First-principles data

PBEsol+DMFT at 1200 K with a fixed double counting gives Fe₇P (No. 229) (double counting: fixed, kelvin: 1200) a magnetic-ion contribution to the states at the poorer edge of the DMFT gap (0 if there is no gap or a wide band sets it) of 0.0 %. r2SCAN+rVV10 predicts that Bi₆Cu₂Mn₇Sb₂ (No. 164) has a heat of formation of -0.04 eV atom⁻¹. r²SCAN gives Be₂Co₃Nb₃P (No. 174) a bulk modulus B0 of 200 GPa. HSE gives CrKO₂F₃ (No. 25) a computed E_gap of 2.78 eV. HSE06+D3 gives AuCuK₂O₂ (No. 44) an average volume per atom of 19.7 A^3/atom. r2SCANh predicts that RbCrCl3 (Cmcm) has a magnetic moment of 0.00 μ_B/atom. DD-r2SCANH with spin-orbit coupling gives CuPSe₄ (No. 15) a computed E_gap of 1.51 eV. diffusion Monte Carlo on cohesion (with LDA's fixed nodes, against r2SCAN+rVV10) predicts that SiOCl2 (P-1) has a ΔE_coh (DMC − DFT) of -0.05 eV atom⁻¹. r²SCAN predicts that Pt₃Re (No. 166) has an average volume per atom of 15.1 A^3/atom. r2SCAN+rVV10 predicts that PtK₄Se₅ (No. 25) (treated as non-magnetic) has an average volume per atom of 27.4 A^3/atom. optB86b-vdW gives Pb3IF5 (Amm2) a heat of formation of -2.14 eV atom⁻¹. r²SCAN predicts that SnInGd₂Li₂ (No. 187) has a magnetic moment of 2.53 μ_B/atom. GGA-PBE gives Rb2NaInSb2 (Ibam) a magnetic moment of 0.00 μ_B/atom. GGA-PBE predicts that Ir₅EuP₃ (No. 63) has a magnetic moment of 0.00 μ_B/atom. r2SCAN+rVV10 gives MoWLa₂N₆ (No. 146) a heat of formation of -1.23 eV atom⁻¹. r²SCAN predicts that indium phosphate (No. 82) has a ρ of 3.35 g/cc and a cohesive energy per atom of 4.99 eV atom⁻¹. Experiment gives InPO4 (orthorhombic, Cmcm) a density of 4.828 g/cm³. vdW-DF-cx predicts that Be₂SeI₂ (No. 119) has a magnetic moment of 0.00 μ_B/atom. r2SCAN+rVV10 predicts that osmium trioxide difluoride (No. 46) has a magnetic moment of 0.00 μ_B/atom. r2SCAN+rVV10 gives BiPbNiMn (No. 156) a max. atomic moment of 4.00 Bohr magnetons, a net magnetization of 0.00 T, an abs((N_↑ − N_↓)/(N_↑ + N_↓)) at EF of 0.0 % and an energetic preference for ferromagnetism over the lowest-lying alternative ordering of -23 meV per magnetic atom. r²SCAN gives Sn₂Ir₂NbZr (No. 160) a heat of formation of -0.73 eV atom⁻¹. r2SCAN+U gives OsTiMgLiO₆ (No. 146) an average volume per atom of 10.1 A^3/atom. r2SCAN+rVV10 predicts that Cu₂LuGdSe₄ (No. 10) has a magnetic moment of 0.00 μ_B/atom. r²SCAN gives ZnNiMg₅Si₃ (No. 156) (treated as non-magnetic) a heat of formation of -0.07 eV atom⁻¹. r2SCAN+U predicts that MnB₂O₄ (No. 4) has a max. atomic moment of 4.19 Bohr magnetons, a net magnetization of 0.00 T and an energetic preference for ferromagnetism over the lowest-lying alternative ordering of -41 meV per magnetic atom. r2SCAN+D4 gives zircon-type scandium arsenate an average volume per atom of 11.4 A^3/atom. GGA-PBE gives half-Heusler SnPtHf an average volume per atom of 21.7 A^3/atom. When it is measured, the volume is 20.94 Å³/atom (diffraction). r2SCAN fit to orders, Monte Carlo gives CoMn2Fe3O8 (R-3m) (transition: Curie) a Curie temperature from energy mapping of 687 K. r²SCAN predicts that TaZrScB₆ (No. 38) has a magnetic moment of 0.00 μ_B/atom. derived from the RPA on formation and cohesion (on PBEsol's orbitals) gives wurtzite-derived zinc silicon nitride a ΔEf per N atom (RPA) of -1.76 eV. GGA-PBE predicts that CuNiTi₂ (No. 51) has a ρ of 6.49 g/cc, an E_compound − E_competing phases of 48 meV atom⁻¹, a cohesive energy per atom of 4.94 eV atom⁻¹ and a density of states at the Fermi level of 1.14 per eV per atom. r2SCAN+U predicts that Li5Ni2F12 (P1) (remark: the magnetic order is undecided) has a magnetic moment of 0.05 μ_B/atom. r²SCAN predicts that Cu₂Sr₂O₅ (No. 63) has a magnetic moment of 0.00 μ_B/atom.